monoclinic Mo₂S₃Se (P2₁/m, No. 11), +1.5% uniaxial strain along [010] by PBE+D3(BJ) => volume 18.1 A^3/atom
Ge3Si3N8 (R3) by MACE-MPA-0 (machine-learned potential) => lowest ω_opt(Γ) (< 0 if imaginary) 168.0 1/cm
rhombohedral BiKTe₂ (R-3m, No. 166), +1.6% biaxial strain in the (0001) plane, other dimensions held by r²SCAN (remark: without LO-TO splitting) => highest phonon wavenumber at q = 0 (without LO–TO splitting) 124 1/cm
La2PtTiO6 (P4/mmm), at 6 GPa by PET-OMat-S (machine-learned potential) => volume 12.7 A^3/atom
C54 TiSi₂ by LDA => volume 13.5 A^3/atom; vs measured: volume 14.14 Å³/atom (diffraction)
DyBi2O4Cl (P4/mmm) by GGA-PBE => volume 17.3 A^3/atom; vs measured: volume 16.52 Å³/atom (diffraction)
cubic Ga₄Mn (Im-3m, No. 229), -1.2% biaxial strain in the (001) plane by GGA-PBEsol => ρ_calc 6.638 g/cm3, avg. NN distance r_NN 2.385 Å, minimum first-shell distance around Mn 2.385 Å, largest Mn–ligand distance in the first coordination shell 2.385 Å, ε_zz (z normal to the (001) plane) 0.884 %
SrEuMg4Sb4 (P2/m) by LDA (VWN) => largest local spin magnetic moment μ_spin 6.821 μB
purple plague (Al₂Au) (Fm-3m, No. 225) by r²SCAN => density of states N(E) averaged over approximately E_F ± 0.2 eV 0.292 states/eV per atom, average band velocity magnitude at E_F 11.20 10⁵ m/s
monoclinic Ni₇PtGe₇Si (Cm, No. 8), +0.8% biaxial strain in the (001) plane by r²SCAN => density of states N(E) averaged over approximately E_F ± 0.4 eV 0.309 states/eV per atom, energy difference ΔE with respect to the unstrained lattice 1.159 meV/atom, avg. in-plane stress (+ = tension) 1.380 GPa
Bi₅SbTe₉, two-dimensional (2D) nanosheet by HSE06@PBE => electron affinity χ 4.30 eV
monoclinic NbTaLi₂O₆ (C2/c, No. 15) by r2SCAN+rVV10 => volume 11.7 A^3/atom